Calculated properties

With AM05, we obtain for CoNiAu₂Sn₈ [I4/mmm] a density of states within about 0.4 eV of the Fermi level of 0.496 states/eV per atom.

Calculations on C₂Si₃ [Cm] with r2SCAN meta-GGA yield an energy of formation of 0.5 eV/atom.

Calculations on Nb₂Ni₄Al₃Ge₃ [I4/mmm] with GGA-PBEsol yield a volume of 13 Å³/atom.

Calculations on Hf₂ZnGa [Fm3̄m] with vdW-DF3-opt2 yield a volume of 18 Å³/atom.

With DFT-LDA, we obtain for CaIrCuSi2 [I-4m2] a volume of 16 Å³/atom.

Calculations on Pt₆CdAg₃ [Pm] ((010) in-plane biaxial strain of +1.5%) with r2SCAN meta-GGA yield a longest distance from Cd to its first shell of neighbours of 2.923 Å and a strain normal to the (010) plane of -1.195 %.

Calculations on Ge2Sn5Si [Cmm2] with GGA-PBEsol yield a lowest optical phonon at the zone centre (negative if imaginary) of 40.46 cm⁻¹.

With AM05, we obtain for L12 MgAl₃ a density of states within about 0.2 eV of the Fermi level of 0.338 states/eV per atom.

Calculations on MoPdNi₂Ge₂ [P4mm] ([001] axis strained uniaxially by -0.5%) with HSE06 hybrid DFT yield a theoretical band gap of 0.0 eV.

With HSE12s, we obtain for ZrNiAs [P6₃/mmc] a theoretical band gap of 0.0 eV.

With PET-OMAD-S (machine-learned potential), we obtain for GaAl₃PAs₃ [Cm] a volume of 22 Å³/atom.

Calculations on Rb3OI [Pm-3m] with WC yield a theoretical band gap of 0.6 eV.

With r2SCAN meta-GGA, we obtain for RuPdP [F4̄3m] an elastic constant C44 of 53.80 GPa, a Poisson's ratio (Hill average) of 0.330, a longitudinal speed of sound in a polycrystal of 6.090 km/s, a transverse speed of sound in a polycrystal of 3.071 km/s and an elastic Debye temperature of 422.0 K.

Calculations on Ru2CoAl3 [Cmmm] with HSE06 hybrid DFT yield a volume of 13 Å³/atom.

Calculations on In₂Au₄SbBi [Fmmm] with PET-OMat-S (machine-learned potential) yield a bulk modulus of 60 GPa.

Calculations on wolframite-type NiMoO₄ ((010) in-plane biaxial strain of +2%) with r2SCAN meta-GGA (remark: not the ground state) yield a largest spin moment on one atom of 1.659 μB, an energy relative to the unstrained cell of 7.324 meV/atom and a mean in-plane stress, positive in tension of 5.477 GPa. As measured, unstrained NiMoO4 (C2/m) has an ordered moment of 1.45 μB (for Ni, 1.5 K, neutron powder diffraction).

Calculations on Sr4TeS3 [Pm-3m] with DFT-LDA yield a mean electron mass of 0.39 m_e.

Calculations on Ta2O5 [Cmmm] (+2.4% biaxial strain in the (010) plane, other dimensions held) with GGA-PBEsol yield an energy relative to the unstrained cell of 27.80 meV/atom and a mean in-plane stress, positive in tension of 12.72 GPa.

Calculations on In5N2P2As [R3m] with DFT-LDA yield a density of states within about 0.2 eV of the Fermi level of 0.078 states/eV per atom.

Calculations on PtZn₃ [P6̄m2] with r2SCAN meta-GGA yield a volume of 14 Å³/atom.

Calculations on Ta₂NbIr [Ama2] with HSE06 hybrid DFT yield an energy of formation of -0.6 eV/atom.

With SevenNet-l3i5+D3(BJ) (machine-learned potential), we obtain for CaZr₂TeO₈ [Cmmm] ((001) in-plane biaxial strain of +3%, no out-of-plane cell relaxation) a lowest optical phonon at the zone centre (negative if imaginary) of 84.80 cm⁻¹.

Calculations on Rb₂Pb₂STe₂ [C2/m] with vdW-DF3-opt2 yield a hole mass (harmonic mean over directions) of 0.561 m_e.

Calculations on NbWV₂Si₄ [Pmm2] (keeping the NbWTi₂Si₄ lattice) with GGA-PBEsol yield a theoretical band gap of 0.0 eV.